Calculations on Mg₂PbI₆ (space group C2/m) with LDA yield an average volume per atom of 35.1 Å³ per atom. With GGA-PBEsol, we obtain for SrZnGeS₄ (space group I-4) an average volume per atom of 23.2 Å³ per atom. Calculations on ZrTiNi₂Ge₄ (space group P4mm) (P = 5 GPa) with HSE yield an average volume per atom of 14.7 Å³ per atom. Calculations on In₂GaN₃ (space group P3m1) with GFN1-xTB (tight binding) yield an average volume per atom of 15.7 Å³ per atom. Calculations on aluminum antimonide (AlSb) with r²SCAN yield an average volume per atom of 29.5 Å³ per atom. Measurements on it find a volume of 28.86 Å³/atom (diffraction). With HSE, we obtain for CoWMo₆ (space group C2/m) (remark: not the ground state) an average volume per atom of 15.1 Å³ per atom. With PET-OMat-S (machine-learned potential), we obtain for HfPd₅ (space group Cmmm) an average volume per atom of 15.9 Å³ per atom. Calculations on ordered AlP₀.₅As₀.₅ (space group P3m1) with GGA-PBEsol yield an average volume per atom of 21.7 Å³ per atom. Calculations on Cs2CaMgAs2 (space group P-4m2) with HSE yield an average volume per atom of 34.2 Å³ per atom. Calculations on SrCaTi₂SnO₈ (space group Cm) with Hartree-Fock yield an average volume per atom of 13.6 Å³ per atom. Calculations on Sc₃ZnAl₂ (space group P4/mmm) ((110)-plane biaxial strain: +1.5%) with LDA yield an average volume per atom of 18.3 Å³ per atom. Calculations on ScTiRh (space group P-62m) with LDA yield an average volume per atom of 17.0 Å³ per atom. Calculations on Co6Zn3Si2Ge (space group Cmmm) with LDA yield an average volume per atom of 10.7 Å³ per atom. With r²SCAN, we obtain for NbNiAl (space group F-43m) an average volume per atom of 15.8 Å³ per atom. Calculations on AlPS₃Se (space group P1) with optB88-vdW yield an average volume per atom of 23.3 Å³ per atom. Calculations on Ca₃CoC₄ (space group C2/m) ((100)-plane biaxial strain: -1%) with PET-OMat-S (machine-learned potential) (remark: doubtful: it relaxed to a cell whose proportions differ from the given one's by over 8%) yield an average volume per atom of 15.3 Å³ per atom.